Computed values

When intermetallic CoNiAl2 (P2_1) (at 9 GPa) is calculated with PET-OMat-S (machine-learned potential), the volume is 11.6 Å^3/atom.

We ran SevenNet-0+D3(BJ) (machine-learned potential) on lead(II) zirconate (P4mm) (+3.6% biaxial strain parallel to (100)) and found that its volume is 15.6 Å^3/atom. Experimentally, unstrained PbZrO3 (Pbam) has a volume of 14.27 Å³/atom (100 K, diffraction).

We ran bond-order (force field) on zinc-blende GaAs (F-43m) (+3% uniaxial strain along [110]) and found that its volume is 23.0 Å^3/atom. When unstrained GaAs (F-43m) is measured, the volume is 22.59 Å³/atom (diffraction).

When Ga2Al3PSb4 (R3m) (+2% biaxial strain in the (0001) plane) is calculated with PET-OMat-S (machine-learned potential), the volume is 29.0 Å^3/atom.

When AuLi7O4 (gold lithium oxide) (R-3m) (at 8 GPa) is calculated with MACE-MPA-0 (machine-learned potential), the volume is 11.6 Å^3/atom.

We ran rev-vdW-DF2 on Mg2CdSnO4 (P4mm) and found that its volume is 14.3 Å^3/atom.

We ran DFT-PBEsol on caesium iodide (Fm-3m) (-1.5% biaxial strain parallel to (001)) and found that its volume is 54.3 Å^3/atom. When unstrained CsI (Pm-3m) is measured, the volume is 47.62 Å³/atom (diffraction).

When GeSiO4 (Fmmm) is calculated with rigid-ion Morse (force field), the volume is 19.6 Å^3/atom.

We ran DFT (LDA) on CuCrNI (R3m) (at 4 GPa) (remark: not the ground state) and found that its volume is 15.7 Å^3/atom.

When Si2CGe (P3m1) is calculated with DFT-PBEsol, the volume is 15.2 Å^3/atom.

We ran PBE+D3(BJ)-ATM on dhcp aluminium (P6_3/mmc) (initial symmetry P63/mmc) and found that its volume is 15.9 Å^3/atom. Measurements on Al (Fm-3m) find a volume of 16.41 Å³/atom (diffraction).

When CoCuSb6 (cobalt copper antimonide) (Pmn2_1) ([010] axis strained uniaxially by +3%) is calculated with PBE+D3(BJ), the volume is 22.6 Å^3/atom.

We ran PET-OMAD-S (machine-learned potential) on dinickel germanide (P6_3/mmc) and found that its volume is 11.4 Å^3/atom.

When WMoIrCoCu4 (Amm2) (-0.5% biaxial strain parallel to (001)) is calculated with DFT (r2SCAN), the volume is 12.9 Å^3/atom.

When CaSn3O4 (calcium tin oxide) (Cm) is calculated with rev-vdW-DF2, the volume is 17.2 Å^3/atom.

We ran SevenNet-l3i5 (machine-learned potential) on Zr3Ge3N8 (C2) (+1% biaxial strain parallel to (100)) and found that its volume is 13.1 Å^3/atom.

When NbMo2TaS8 (Imm2) is calculated with GFN1-xTB (tight binding), the volume is 17.2 Å^3/atom.

When CdZnS2 (P-4m2) is calculated with DFT-PBEsol, the volume is 21.9 Å^3/atom.

When HP3-silicon(IV) sulfide ([100] axis strained uniaxially by -1.5%) is calculated with DFT (r2SCAN), the volume is 22.1 Å^3/atom. In the lab, unstrained SiS2 (I-42d) shows a volume of 21.34 Å³/atom (diffraction).

We ran TPSS on LuH3O3 (P63) (+3% biaxial strain in the (11-20) plane) (remark: doubtful: the cell may not be fully relaxed) and found that its volume is 8.0 Å^3/atom.

We ran DFT-PBEsol on HfTi3AlN3 (hafnium titanium aluminum nitride) (P-6m2) ([11-20] axis strained uniaxially by -1%) and found that its volume is 11.6 Å^3/atom.

When ZrTaC2 (zirconium tantalum carbide) (R3m) is calculated with PET-OMAD-S (machine-learned potential), the volume is 14.9 Å^3/atom.

We ran DFT (LDA) on Al2PAs (R3m) (at 4 GPa) and found that its volume is 20.5 Å^3/atom.

We ran DFT-PBE on NbSiC2 (P6_3mc) (at 12 GPa) and found that its volume is 11.7 Å^3/atom.